[revTPSS] MgCoAl₄O₈ in F4̄3m (remark: doubtful: it includes the strain energy of another functional's geometry): heat of formation = -2.74 eV atom⁻¹
[PET-MAD-S 1.6 (machine-learned potential)] HfTiRh₆ in P4/mmm: cell volume per atom = 14.5 Å3/atom
[r2SCAN] Pt2Ge3 in P-3m1: cell volume per atom = 17.9 Å3/atom
[PBEsol] Cr₃GaN in Cmcm, on the lattice of Ti3GaN (remark: doubtful): magnetization M = 0.31 μ_B/atom
[PBEsol] In₅AlP₅Sb in P3m1, -1% uniaxial strain along [1-100]: E_strain = 0.498 meV/atom, applied uniaxial stress (σ > 0 for tension) = -0.716 GPa
[DD-r2SCANH] LaLuAl₂O₆ in P3̄m1: theoretical smallest valence-to-conduction band gap at the same k-point = 6.527 eV, median optical transition energy = 12.87 eV
[HSE06] La₂Pt₄GaAl₃ in P4̄m2 (remark: without LO-TO splitting): highest Γ-point phonon frequency = 322 cm⁻¹
[PET-OMAD-S (machine-learned potential)] Hf2ZrScNb4 in Cmm2, Cmm2 order with 67% unlike pairs: heat of formation = 0.09 eV atom⁻¹
[SCAN] RuRhNi₃Al₅ in P4mm: density of states within about 0.2 eV of the Fermi energy = 0.431 states/eV per atom
[SCAN+rVV10] Fe₃Si₂ in R3̄m: magnetization M = 1.05 μ_B/atom
[MACE-MPA-0 (machine-learned potential)] Cu2CdGeS3Te in Cm: cell volume per atom = 22.5 Å3/atom
[EAM (force field)] FeCoPd₄Ni₁₀ in C2/m, -1% uniaxial strain along [010]: E_strain = 0.557 meV/atom, applied uniaxial stress (σ > 0 for tension) = -1.441 GPa
[SevenNet-l3i5 (machine-learned potential)] full-Heusler FeCo₂Ge: cell volume per atom = 11.8 Å3/atom
[HSE06+D3(BJ)] C10H8BrN3O2 in P21/m (remark: doubtful: the k-points may have missed a band edge, or a crossing of bands): reciprocal of the direction-averaged inverse hole effective mass = 4.369 mₑ
[r2SCAN] Ta₆W in C2/m, +4.5% biaxial strain in the (010) plane, other dimensions held: average nearest-neighbor distance = 2.868 Å, shortest W–X distance (X in the first shell) = 2.839 Å, longest W bond length in the first coordination shell = 2.864 Å
[r2SCAN+D3(BJ)] CS₂ in P4₂/mnm, at 6 GPa: conduction-band effective mass = 0.69 mₑ
[r2SCAN0] YInPbCl₆ in P312: theoretical bandgap energy = 5.63 eV
[r2SCAN+D3(BJ)] C4H4AlI3N2 in P-1 (remark: doubtful): reciprocal of the direction-averaged inverse hole effective mass = 2.310 mₑ
[r2SCAN] Ta₂V₄FeIr in Pm, +0.5% uniaxial strain along [010]: a-axis lattice constant = 4.843 Å, cell parameter along the b axis = 4.829 Å, lattice constant c = 4.868 Å, theoretical density = 11.87 g/cc, average nearest-neighbor distance = 2.463 Å, shortest Ir–X distance (X in the first shell) = 2.680 Å
[r2SCAN] β-Y₂NCl₃, +2.4% uniaxial strain along [010]: reciprocal of the direction-averaged inverse hole effective mass = 2.620 mₑ, E_strain = 3.374 meV/atom, applied uniaxial stress (σ > 0 for tension) = 2.021 GPa
[PBEsol+DMFT] SrLa₂NbO₆ in R3̄: largest long-lived d-shell local moment in the paramagnetic state = 0.720 μ_B, max. d-shell μ_inst = 1.449 μ_B
[PBEsol] AmOBr, ultrathin sheet (remark: doubtful): electron work function = 5.28 eV
[PET-MAD-S 1.6 (machine-learned potential)] TaNb2W5 in Cmcm: K_0 = 188 GPa
[PBEsol] B₄BiAsSb₂ in Amm2: theoretical bandgap energy = 0.44 eV
[rev-vdW-DF2] Ta₂Rh₂GaAl in P6̄m2: heat of formation = -0.54 eV atom⁻¹
[evGW@r2SCAN] ZnSnO3 in Amm2: theoretical smallest valence-to-conduction band gap at the same k-point = 3.077 eV; vs experiment: ZnSnO3 (R-3): optical gap 3.7 eV (at an unstated temperature, by optical absorption)
[PET-OMat-S (machine-learned potential)] Mg3CoAu2 in P4/mmm: shear modulus (VRH average) = 31.38 GPa, Young's modulus E in the Hill approximation = 83.64 GPa, C11 = 107.9 GPa, C12 = 63.56 GPa, C13 = 77.71 GPa, C33 = 96.83 GPa
[PBEsol] Ba₂FePtO₆ in Fm3̄m: cell volume per atom = 12.7 Å3/atom
[PBEsol] NbCr6Mo in P4/mmm: cell volume per atom = 12.5 Å3/atom
[MS-PBEl] CoAg₂AuIn₂ in P3m1, on the lattice of CoAg2CuIn2: theoretical bandgap energy = 0.00 eV
[r2SCAN] In₆AlSb₇ in R3m: cell volume per atom = 34.4 Å3/atom
[r2SCAN] KLaSn₂O₆ in P4/mmm, -2.4% uniaxial strain along [100]: lattice constant c = 8.222 Å, theoretical density = 6.408 g/cc, average nearest-neighbor distance = 2.175 Å, shortest O–X distance (X in the first shell) = 2.001 Å, longest O bond length in the first coordination shell = 2.099 Å, average lateral strain = 0.564 %